Computed values

r2SCAN+D3(BJ) predicts that MoW3S4Te4 [Pm] (+3% [010] uniaxial strain) has an a of 5.889 Å, a b of 3.439 Å, a lattice parameter c of 13.30 Å, a ρ_calc of 7.926 g/cc, an avg. NN distance r_NN of 2.552 Å and a shortest bond length from Te to its first coordination sphere of 2.696 Å.
PET-MAD-S 1.6 (machine-learned potential) gives Ga6P2AsSb3 [P3m1] (shear strain of +4.5% between the [0001] and [11-20] directions) an E(ε) − E(0) of 5.181 meV/atom and a shear stress component of 1.485 GPa.
PBE+D3(BJ) predicts that β-silicon nitride [P63/m] has a calculated band gap E_g of 4.16 eV. In experiments on Si3N4 (amorphous), the band gap is 5.0 eV (298 K).
TPSS predicts that L12 Ni3Fe [Pm-3m] has a formation enthalpy of -0.08 eV atom⁻¹.
rVV10 gives Te [P3121] a ρ_calc of 5.962 g/cc, an avg. NN distance r_NN of 2.929 Å, an a of 4.520 Å, a lattice parameter c of 6.025 Å and a shortest interatomic distance involving Te of 2.929 Å. In the lab, Te (P3121) shows a density of 6.23 g/cm³ (A8, X-ray) and a = 4.457, c = 5.927 Å (hexagonal).
SevenNet-l3i5 (machine-learned potential) predicts that L12 GaPt3 has an arithmetic mean of the Voigt and Reuss shear moduli of 60.87 GPa, an E_Hill of 167.0 GPa, an elastic modulus C11 of 285.4 GPa, an elastic modulus C12 of 182.4 GPa, an elastic modulus C44 of 68.08 GPa and an isotropic Poisson ratio (VRH) of 0.372.
PBE+D3(BJ) predicts that V2Hf3Se10 [P-3m1] ((0001)-plane biaxial strain: -3%) has an average volume per atom of 21.1 Å^3/atom.
DFT (LDA) gives wurtzite gallium arsenide [P63mc] (-2.25% [11-20] uniaxial strain) (remark: without LO-TO splitting) a highest-frequency Γ mode without LO–TO splitting of 280 cm-1. In experiments on GaAs (P63mc), the highest zone-centre phonon is 267 cm⁻¹ (nanostructure, Raman scattering at room temperature).